First-principles data

| Formula | Space group | System | Theory | Remark | Result | lab value |
|---|---|---|---|---|---|---|
| RaMgPH | P3m1, #156 | +1% (0001) biaxial strain | HSEsol | - | calculated band-gap energy 2.56 eV | - |
| KTlPb2Cl6 | R3 | +1% biaxial strain in the (10-10) plane | DD-RSH-CAM | - | calculated minimum vertical band gap 4.939 eV | - |
| BaCaAu2 | P4/mmm, #123 | - | HSE06 hybrid DFT | - | E_f -0.68 eV atom⁻¹ | - |
| Tl3SO4F | P-43m | - | vdW-DF3-opt2 | without LO-TO splitting | highest optical phonon frequency at Γ 992 cm⁻¹ | - |
| GePb2Si2C4Sn | P1 | - | r2SCAN meta-GGA | - | theoretical density 7.282 g/cc; average distance from each atom to its closest neighbor 2.053 Å; cell length a 5.115 Å; cell parameter along the b axis 6.049 Å; c 6.219 Å; average nearest-neighbor distance around Si (CN = 3) 1.922 Å | - |
| Y4AlGaSi4 | C2/m, #12 | - | HSE06 hybrid DFT | - | electronic density of states near the Fermi level (within about 0.4 eV) 0.381 states/eV per atom; isotropic shear modulus μ (Hill approximation) 58.29 GPa; VRH Young's modulus 143.5 GPa; Γ-point frequency of the computational cell's topmost phonon branch 386.6 cm⁻¹; Y2AlSi2–Y2GaSi2 mixing energy (Immm endmembers as reference) 1.866 meV atom⁻¹; VRH Poisson's ratio 0.231 | - |
| HgSb2S2Cl2 | C2/m | on the lattice of HgSb2Se2Cl2 | HSE06 hybrid DFT | - | calculated band-gap energy 1.57 eV | - |
| RhCuAg4 | Pmmm, #47 | - | SevenNet-0 (machine-learned potential) | - | lowest q = 0 optical phonon frequency ν_opt (minus sign if imaginary) 33.12 cm⁻¹ | - |
| Zn4S2SeTe | P3m1, #156 | - | r2SCAN meta-GGA | - | hole effective mass mh* harmonically averaged over directions 0.317 mₑ | - |
| AlSiO3 | P-31m, #162 | - | HSE06 hybrid DFT | - | cell length a 4.708 Å; c 5.590 Å; theoretical density 3.190 g/cc; average distance from each atom to its closest neighbor 1.706 Å; ⟨dNN⟩ for O 1.659 Å | - |
| Cd2Zn2Se3Te | Pm, #6 | +6.75% shear, axes [001] and [010] | Stillinger-Weber (force field) | - | energy relative to the unstrained structure 11.89 meV atom⁻¹; τ 2.090 GPa | - |
| RbPbSbBr5Cl | P1 | - | HSE06 hybrid DFT | - | theoretical density 3.780 g/cc; average distance from each atom to its closest neighbor 2.838 Å; cell length a 7.416 Å; cell parameter along the b axis 7.601 Å; c 7.634 Å | - |
| alpha-RbN3 | I4/mcm | - | r2SCAN meta-GGA | - | static dielectric constant 5.2 | - |
| MgZn5Te6 | P3m1, #156 | - | PBEsol+U | - | cell volume per atom 28.3 Å³ per atom | - |
| BaSrGe4P4 | P2/m, #10 | - | rVV10 | - | cell volume per atom 24.2 Å³ per atom | - |
| AgBiOTe | P4/nmm, #129 | +1.5% shear, axes [001] and [110] | r2SCAN meta-GGA | - | energy relative to the unstrained structure 0.312 meV atom⁻¹ | - |
| PdPtNi2 | P4/mmm | on the lattice of FePtNi2 | HSE06 hybrid DFT | - | electronic density of states near the Fermi level (within about 0.2 eV) 0.409 states/eV per atom; degree of spin polarisation around EF -34.31 %; largest atomic spin magnetic moment 1.187 Bohr magnetons | - |
| Ba2NiZn | R3m | - | DFT (PBEsol) | - | Debye characteristic temperature from elastic data 123.9 K | - |
| Cs2SiCl4Br2 | I4/mmm | - | AM05 | - | calculated band-gap energy 2.83 eV | - |
| MgZn5O6 | P-3m1, #164 | at 3 gigapascals | mBEEF | - | calculated minimum vertical band gap 2.017 eV | - |
| BaAgSO | Pmmm, #47 | - | HSEsol | - | cell volume per atom 21.3 Å³ per atom | - |
| V4Si3Ge | R3, #146 | - | r2SCAN meta-GGA | - | theoretical density 5.605 g/cc; average distance from each atom to its closest neighbor 2.395 Å; cell length a 6.684 Å; c 8.285 Å; average nearest-neighbor distance around Ge (CN = 13) 2.733 Å; average nearest-neighbor distance around Si (CN = 13) 2.721 Å | - |
| NaAl2S3I | Cm, #8 | -2.25% (001) biaxial strain, out-of-plane dimension fixed | r2SCAN meta-GGA | - | lowest q = 0 optical phonon frequency ν_opt (minus sign if imaginary) 40.24 cm⁻¹; one-third of the trace of the high-frequency dielectric tensor 3.798; long-wavelength index of refraction (isotropic average) 1.949 | - |
| Ca2Co4B4ON | Cmmm | - | DFT (PBEsol) | - | polycrystalline longitudinal elastic wave velocity vl 7.845 km s⁻¹; shear sound speed (polycrystalline) 4.264 km s⁻¹; Debye characteristic temperature from elastic data 655.1 K | - |
| CsKScInCl6 | R3, #146 | - | DD-r2SCANH | - | calculated band-gap energy 5.20 eV | - |
| LiNbIrIn | F-43m, #216 | - | BLYP | - | elastic stiffness coefficient c44 77.53 GPa; VRH Poisson's ratio 0.322; polycrystalline longitudinal elastic wave velocity vl 4.699 km s⁻¹; shear sound speed (polycrystalline) 2.405 km s⁻¹; Debye characteristic temperature from elastic data 313.1 K | - |
| L12 TiCo3 | Pm-3m, #221 | +2.4% (110) biaxial strain | MEAM (force field) | - | energy relative to the unstrained structure 14.27 meV atom⁻¹; mean in-plane normal stress in the tension-positive convention 7.909 GPa | - |
| Sc3Se2S2 | C2/m, #12 | +3% (001) biaxial strain | MACE-MPA-0 (machine-learned potential) | without LO-TO splitting | highest optical phonon frequency at Γ 255 cm⁻¹ | - |
| AgAuCl4 | C2/c | -2% biaxial strain in the (001) plane | r2SCAN+D3(BJ) | without LO-TO splitting | highest optical phonon frequency at Γ 352 cm⁻¹ | - |
| niobium disulfide | R-3m, #166 | -0.5% (0001) biaxial strain | TASK | - | electronic density of states near the Fermi level (within about 0.2 eV) 0.569 states/eV per atom; ⟨vF⟩ 4.712 10⁵ m/s | - |
| NaInS2 | P3m1, #156 | - | DFT-LDA | doubtful | hole effective mass mh* harmonically averaged over directions 0.672 mₑ | - |
| SnSe2 | I-42d | - | AM05 | - | cell volume per atom 33.4 Å³ per atom | SnSe2 (P-3m1): volume 25.73 Å³/atom (diffraction) |